| Crystal | Space group | System | Functional | Remark | Result | measured |
|---|---|---|---|---|---|---|
| ZrSc₃P₄ | Cmmm, #65 | (201) surface plane | DFT (r2SCAN) | - | E_surf 0.83 J/m² | - |
| BaSiTeO₆ | P312, #149 | (112̄2) surface plane | band alignment in G0W0 (on r2SCAN's bands) | about 0.5 eV more on a face of like energy | ionisation energy of the most stable surface (G₀W₀) 8.69 eV; EA (G0W0, most stable surface) 2.26 eV | - |
| Cd₂GeSiP₄ | I4̄, #82 | - | DD-r2SCANH with spin-orbit coupling | - | computed band gap E_g 2.10 eV | - |
| AlHf₂N MAX phase | - | (101̄0) surface plane | the study of adsorption in HSE06+D4 (starting from r2SCAN's structures) | - | H adsorption energy (HSE06+D4) -0.89 eV; N adsorption energy (HSE06+D4) -2.14 eV; difference in adsorption energies ΔE_ads(H) − ΔE_ads(N) from D4-corrected HSE06 1.26 eV | - |
| HfAg₃NaTe₄ | P4̄3m, #215 | - | DFT (r2SCAN) | - | r2SCAN electronic dielectric constant 5.88 | - |
| NaNi2CoO6 | I41/amd | - | r2SCAN+U+rVV10 | - | net magnetization 0.00 Bohr magnetons per atom | - |
| La₄Si₃O₁₂ | I4̄3d, #220 | - | DFT (r2SCAN) | - | density ρ 5.02 g/cm³; formation energy with respect to competing phases 37 meV per atom; E_coh per atom 6.84 eV/atom | La4Si3O12 (hexagonal, P63/m): density 5.3 g/cm³ |
| GaTaSi | Cmcm, #63 | (131) surface plane | DFT (r2SCAN) | - | E_surf 1.67 J/m² | - |
| Cs2PbC14Bi6 | P6/m | - | r2SCAN+rVV10 | - | density ρ 6.02 g/cm³; E_coh per atom 5.61 eV/atom; density of states at the Fermi level 0.31 per eV per atom | - |
| CoV3O9 | C2/c | - | DFT (r2SCAN) | - | V/N 14.1 Å3/atom | - |
| BeBaSi | P6₃/mmc, #194 | - | r2SCAN+rVV10 | - | K_0 51 GPa | - |
| CsLiBa2La4NF15 | Cmmm | (001) surface | r2SCAN+rVV10 | - | ionization energy (IE) calculated with a semilocal XC functional 2.21 eV; semi-local DFT electron affinity (EA) -1.45 eV | - |
| Cs₂Mo₂O₇ (caesium dimolybdate) | P1̄, #2 | - | DFT (r2SCAN) | - | formation energy from the elements -2.24 eV/atom | Cs2Mo2O7 (alpha, monoclinic, P21/c): formation enthalpy -2302 kJ/mol (powder, 298.15 K, solution calorimetry) |
| CaGeO3 | R-3 | ion: Cu, by: interstitial, directions: 1 | r2SCAN (on a learned potential's structures, which DFT didn't relax again where its forces were small, with any size correction from that potential's own relaxations) | - | copper interstitial migration energy along the most favorable pathway 1.92 eV | - |
| Al₄GeC₄ | Pnnm, #58 | - | DFT (r2SCAN) | - | V/N 11.6 Å3/atom | - |
| KAu (potassium auride) | Pm3̄m, #221 | - | r2SCAN+rVV10 | - | V/N 28.9 Å3/atom | - |